First-principles data

HSE gives Pb4SSe2Te (space group Cmmm) a volume of 29.9 Å³ per atom.

HSE gives TaNiCuSi2 (space group I-4m2) a volume of 12.9 Å³ per atom.

r²SCAN gives Si1 Sn1 (space group #8) (at 1.5 GPa) a volume of 26.3 Å³ per atom.

MACE-MPA-0 (machine-learned potential) gives C2 Ge5 Pb1 Si6 (space group #160) a volume of 19.7 Å³ per atom.

r²SCAN gives Ga2 Mg1 (space group #227) a volume of 18.3 Å³ per atom. Experiment gives Ga2 Mg1 (P63/mmc) a volume of 19.01 Å³/atom (diffraction).

SCAN+rVV10 gives wurtzite indium(III) phosphide (-0.75% uniaxial strain along [1-100]) a volume of 25.2 Å³ per atom. Measurements on unstrained InP (F-43m) find a volume of 25.27 Å³/atom (diffraction).

r²SCAN+rVV10 predicts that Ge4 O9 Sn1 (space group #5) has a volume of 12.6 Å³ per atom.

HSE predicts that CaPd2Ga3 (space group P6/mmm) has a volume of 17.9 Å³ per atom.

PET-MAD-S 1.6 (machine-learned potential) predicts that Al1 Bi1 F6 (space group #148) (at 12 GPa) has a volume of 11.1 Å³ per atom.

optB88-vdW gives Al4PAs2Sb (space group P-4m2) a volume of 24.3 Å³ per atom.

TPSS gives Mg3BeAs2O (space group P4/mmm) a volume of 18.9 Å³ per atom.

TPSS gives C4 Cr2 Hf1 Si1 (space group #156) a volume of 11.6 Å³ per atom.

vdW-DF3-opt2 predicts that Sb2 Sn1 Sr1 Zn1 (space group #36) has a volume of 29.0 Å³ per atom.

PET-OMAD-S (machine-learned potential) gives Be2AsN3 (space group Cmc21) a volume of 8.7 Å³ per atom.

PET-OMat-S (machine-learned potential) gives Cl6 In1 Li2 Na1 (space group #146) (-2.4% biaxial strain in the (10-10) plane) a volume of 22.3 Å³ per atom.

HSE06+D3(BJ) predicts that C5H3ClN2O2 (space group #1) (at 6 GPa) has a volume of 9.2 Å³ per atom. As measured, C5H3ClN2O2 (P1) at ambient pressure has a volume of 11.50 Å³/atom (100 K, diffraction).

r²SCAN predicts that Cd1 Fe2 Ti8 Zn1 (space group #139) (+0.75% uniaxial strain along [001]) has a volume of 15.7 Å³ per atom.

r²SCAN+SOC predicts that SnGe2Si2 (space group Imm2) has a volume of 23.9 Å³ per atom.

r²SCAN+rVV10 predicts that AlB2-type WB2 (space group P6/mmm) has a volume of 8.7 Å³ per atom. As measured, it has a volume of 8.03 Å³/atom (diffraction).

r²SCAN predicts that Ni4 W1 (space group #87) has a volume of 11.4 Å³ per atom. Experiment gives it a volume of 11.67 Å³/atom (diffraction).

GGA-PBEsol predicts that Ag3 Au1 In2 (space group #6) has a volume of 18.5 Å³ per atom.

PET-OMat-S (machine-learned potential) predicts that Ge1 Pt2 Si1 (space group #31) has a volume of 16.1 Å³ per atom.

N12 gives Mo2 Nb1 Si6 (space group #21) a volume of 13.7 Å³ per atom.

r²SCAN gives titanium digermanide (space group #139) a volume of 16.1 Å³ per atom. Experiment gives TiGe2 (Fddd) a volume of 15.97 Å³/atom (diffraction).